CsYZnSe3 (space group Cmcm)
functional: BLYP
calculated band gap Eg: 2.06 eV
expt.: band gap 2.29 eV (orthorhombic, single crystal, (001) face)

kagome-staircase V₂Ni₃O₈
functional: rev-vdW-DF2
E_f: -1.73 eV/atom

rock-salt RbBr (space group Fm3̄m, No. 225)
functional: HSE06
calculated smallest direct band-gap energy Eg,dir: 5.38 eV
expt.: optical gap 6.6 eV (lowest absorption peak)

RbBO2 (space group R-3c)
functional: r²SCANh
calculated smallest direct band-gap energy Eg,dir: 5.42 eV

P2Se5 (space group P21/c)
functional: r²SCAN-L
atomic volume: 28.8 Å³/atom
expt.: volume 26.97 Å³/atom (295 K, diffraction)

spinel Fe₂CdO₄
functional: PBE
lattice parameter a: 8.778 Å
expt.: a = 8.748 Å (spinel)

cubic BaF2 (space group Fm-3m)
functional: PET-OMAD, Reuss's bound at 300 K, on a structure that the potential relaxed and DFT didn't
compression modulus: 50 GPa
expt.: bulk modulus 57 GPa (cubic, 293 K, polycrystal average from single-crystal data)

AlSmO₃ perovskite
functional: r²SCAN
shear modulus (isotropic average): 126 GPa
tensile modulus (isotropic): 312 GPa
Poisson coefficient ν in the isotropic approximation: 0.241
c11: 322 GPa
c12: 108 GPa
c13: 114 GPa
expt.: shear modulus 123 GPa (perovskite, isotropic aggregate)

NbI₅ (space group P1̄, No. 2)
functional: HSE06
calculated smallest direct band-gap energy Eg,dir: 1.77 eV

Ni3S4 (space group Fd-3m)
functional: BEEF-vdW
magnetic moment per atom: 0.00 Bohr magnetons per atom

rutile TiO2 (space group P42/mnm)
functional: revTPSS
atomic volume: 10.5 Å³/atom
expt.: volume 10.39 Å³/atom (diffraction)

tetragonal KN₃ (space group I4/mcm, No. 140)
functional: r²SCAN0
total (electronic + ionic) dielectric constant: 5.2
expt.: static permittivity 6.9

AlTa₄C₃ MAX phase
functional: vdW-DF3-opt2
atomic volume: 12.7 Å³/atom
expt.: volume 12.64 Å³/atom (293 K, diffraction)

rock-salt CsF (space group Fm-3m)
functional: r²SCANh
compression modulus: 26 GPa
expt.: bulk modulus 23.5 GPa (NaCl structure, 298 K, adiabatic)

orthorhombic perovskite GaNdO₃
functional: LAK
longitudinal acoustic velocity (vL): 6.35 km s⁻¹
speed of sound (shear): 3.45 km s⁻¹
Debye temp.: 499 K
expt.: Debye temperature 514.2 K (77 K, from elastic constants, ultrasonic elastic constants)

Sr2ZnSn2OS6 (space group P-421m)
functional: vdW-DF3-opt2
E_f: -1.30 eV/atom

SrO₂ (space group I4/mmm, No. 139)
functional: revTPSS
E_f: -1.95 eV/atom
expt.: formation enthalpy -633.4 kJ/mol (298 K)

α-MnAs (space group P6₃/mmc, No. 194)
functional: optB86b-vdW
lattice parameter a: 3.611 Å
c-axis lattice parameter: 5.468 Å
expt.: a = 3.724, c = 5.706 Å (α, NiAs type)

CrF2 (space group P21/c)
functional: rVV10
Cr spin moment: 2.99 μ_B
expt.: ordered moment 3.6 μB (monoclinic distorted rutile, for Cr, neutron powder diffraction)

marcasite-type FeSe₂
functional: r²SCAN0
E_f: -0.21 eV/atom
expt.: formation enthalpy -108.7 kJ/mol (298 K)

rock-salt ThC (space group Fm-3m)
functional: HSE06
lattice parameter a: 5.358 Å
expt.: a = 5.34 Å (fcc)

HoAu2 (space group I4/mmm)
functional: HSEsol
atomic volume: 19.8 Å³/atom
expt.: volume 20.15 Å³/atom (diffraction)

zircon-type YAsO4 (space group I41/amd)
functional: r²SCAN
calculated smallest direct band-gap energy Eg,dir: 4.87 eV

NaMgF3 (space group Pnma)
functional: revTPSS
shear modulus (isotropic average): 43.7 GPa
tensile modulus (isotropic): 108 GPa
Poisson coefficient ν in the isotropic approximation: 0.240
c11: 133 GPa
c12: 38.5 GPa
c13: 47.5 GPa
expt.: shear modulus 46.7 GPa (orthorhombic perovskite, single crystal, 298 K, isotropic average)

TbScO3 (space group Pnma)
functional: LDA
atomic volume: 11.8 Å³/atom
expt.: volume 12.39 Å³/atom (diffraction)

rock-salt CaO (space group Fm-3m), on the r2SCAN structure
functional: AFQMC
remark: in a supercell of 8 atoms, carried to the infinite crystal by the RPA
atomic volume: 13.9 Å³/atom
expt.: volume 13.95 Å³/atom (298 K, diffraction)

AlN
functional: r²SCAN+D3
optical dielectric constant: 4.19
expt.: electronic permittivity 4.6

Sr2Nb2O7 (space group Cmc21)
functional: LDA
optical dielectric constant: 4.88

BaKB₅O₉ (space group P2₁/c, No. 14)
functional: r²SCAN0
calculated band gap Eg: 7.81 eV

Ca₂Ge (space group Pnma, No. 62)
functional: rev-vdW-DF2
E_f: -0.68 eV/atom

V₂C (space group Pbcn, No. 60)
functional: vdW-DF2
atomic volume: 11.5 Å³/atom
expt.: volume 10.99 Å³/atom (diffraction)

antifluorite Na2S (space group Fm-3m)
functional: r²SCAN
lattice parameter a: 6.497 Å
expt.: a = 6.539 Å (antifluorite)